Simulation summary

Sr2Bi2O2S3 (C2/m), P substituting for S (10-fold site), 1 in 9; r2SCAN+D3(BJ); calculated widest gap near the Fermi level 1.585 eV; calculated gap between filled and empty levels 0.000 eV
InAl2Sb3 (Cc), Zn substituting for In, 1 in 6; HSE06 hybrid DFT; calculated widest gap near the Fermi level 1.526 eV; calculated gap between filled and empty levels 0.000 eV
VO3 (C2/m); HSE06+D3(BJ) (remark: doubtful); calculated widest gap near the Fermi level 1.968 eV
BaB2GeO6 (R-3), P substituting for O, 1 in 24; RS-DDH; calculated widest gap near the Fermi level 4.000 eV; calculated gap between filled and empty levels 4.000 eV; net spin moment of the cell 1 μB; largest spin moment on one atom 0.308 μB
geikielite (magnesium titanium trioxide), Ir replacing Ti, 1/8 substitution; DFT-LDA; calculated widest gap near the Fermi level 1.724 eV; calculated gap between filled and empty levels 0.000 eV; vs experiment: undoped MgTiO3 (R-3): band gap = 3.7 eV (298 K)
indium(II) telluride (InTe), freestanding sheet; SCAN; calculated widest gap near the Fermi level 1.587 eV; calculated gap between filled and empty levels 1.587 eV
SrMg5Bi4 (P-3m1, trigonal); HSE06 hybrid DFT; calculated widest gap near the Fermi level 0.577 eV; calculated gap between filled and empty levels 0.577 eV
YInGa4N6 (Cm, monoclinic); r2SCAN meta-GGA; calculated widest gap near the Fermi level 1.980 eV; calculated gap between filled and empty levels 1.980 eV
LuCuO2 (P63/mmc, hexagonal), Ti replacing Lu, 1/8 substitution; MS-PBEl; calculated widest gap near the Fermi level 1.345 eV; calculated gap between filled and empty levels 1.066 eV
Rb2Ag2HfS4 (C222, orthorhombic), Cs replacing Rb, 1/8 substitution; DFT-LDA; calculated widest gap near the Fermi level 1.650 eV; calculated gap between filled and empty levels 1.650 eV
Cs2PtCl2Br2 (Pmm2), Se substituting for Br, 1 in 8; HSE03 (remark: doubtful); calculated widest gap near the Fermi level 1.244 eV
θ-Al2O3 (C2/m), Au substituting for Al (6-fold site), 1 in 12; vdW-DF3-opt1; calculated widest gap near the Fermi level 1.978 eV; calculated gap between filled and empty levels 1.558 eV; vs experiment: undoped Al2O3 (θ, C2/m): band gap = 7.4 eV
monoclinic tungstia (P21/c, monoclinic), Ga replacing W (site 1 of 2), 1/8 substitution; HSE06 hybrid DFT (remark: doubtful); calculated widest gap near the Fermi level 1.453 eV; vs experiment: WO3 (P21/c): band gap = 2.6 eV (n-type)
Cd6STe5 (P3m1, trigonal), neutral F interstitial, 36 atoms per supercell; DFT (PBEsol); calculated widest gap near the Fermi level 0.676 eV; calculated gap between filled and empty levels 0.000 eV
Ba2HfOS3 (Immm, orthorhombic), P replacing S (next to 1 Hf), 1/15 substitution; r2SCAN meta-GGA; calculated widest gap near the Fermi level 0.993 eV; calculated gap between filled and empty levels 0.993 eV
Ag3PS4 (Pmn21), Au substituting for P, 1 in 4; r2SCAN meta-GGA; calculated widest gap near the Fermi level 0.984 eV; calculated gap between filled and empty levels 0.000 eV; vs experiment: undoped Ag3PS4 (Pmn21): optical gap = 2.43 eV (at room temperature, by diffuse reflectance)